Computed values

Nd2Ni4GeP3 in P4mm, No. 99; r²SCAN; cell volume per atom 15.2 Å^3/atom
MgIrSb in F-43m, No. 216; r²SCAN; cell volume per atom 20.0 Å^3/atom
Zr2Sn2C in P63/mmc, No. 194; r²SCAN; cell volume per atom 19.8 Å^3/atom
CaCu5-type ThNi5; GGA-PBE; cell volume per atom 14.1 Å^3/atom [measured: volume 13.96 Å³/atom (diffraction)]
NaSi2H in P3m1; r²SCAN; cell volume per atom 17.4 Å^3/atom
Hf3Mo2C4 in R-3m, No. 166; r²SCAN; cell volume per atom 12.4 Å^3/atom
tungsten dichloride dioxide in Pmc21, No. 26; r²SCAN+D4; cell volume per atom 23.7 Å^3/atom
LiPt2Al in Fm-3m, No. 225; r²SCAN+rVV10; cell volume per atom 13.1 Å^3/atom
Cr5Ge3 in I4/mcm, No. 140, no spin; r²SCAN; cell volume per atom 12.4 Å^3/atom
CsIn3Br4 in Pmmn, No. 59; r²SCAN+rVV10; cell volume per atom 34.8 Å^3/atom
ThFe2Si2 in I4/mmm, No. 139, no spin; r²SCAN; cell volume per atom 15.6 Å^3/atom
BaLa4Cu5O15 in P4/m; r²SCAN; cell volume per atom 11.5 Å^3/atom
ordered Cs0.5Li0.5H in Fd-3m, No. 227; r²SCAN; cell volume per atom 18.6 Å^3/atom
CaSm4Pd2Sb in I4/mcm, No. 140; r²SCAN; cell volume per atom 26.9 Å^3/atom
Cs2Ta3SnSb4 in R-3m, No. 166; r²SCAN+rVV10; cell volume per atom 30.4 Å^3/atom
CoSn2Ge in Cmce; r²SCAN; cell volume per atom 19.0 Å^3/atom
NaAgSc2O4 in P63/mmc, No. 194; r²SCAN; cell volume per atom 12.7 Å^3/atom
LiCuO2 in Cmme; r²SCAN+rVV10; cell volume per atom 9.5 Å^3/atom
thorium nitride fluoride in R-3m, No. 166; r²SCAN+rVV10; cell volume per atom 15.8 Å^3/atom
SrCu in P63/mmc, No. 194; r²SCAN; cell volume per atom 31.2 Å^3/atom
cesium metaarsenite in Pbcm, No. 57; r²SCAN; cell volume per atom 22.7 Å^3/atom
BaThI6 in P-31c, No. 163; r²SCAN+rVV10; cell volume per atom 50.6 Å^3/atom
LiBrO3 in P213, No. 198; r²SCAN; cell volume per atom 12.6 Å^3/atom
BaCuN in Cmcm, No. 63; r²SCAN+rVV10; cell volume per atom 21.3 Å^3/atom [measured: BaCuN (C2/c): volume 20.67 Å³/atom (diffraction)]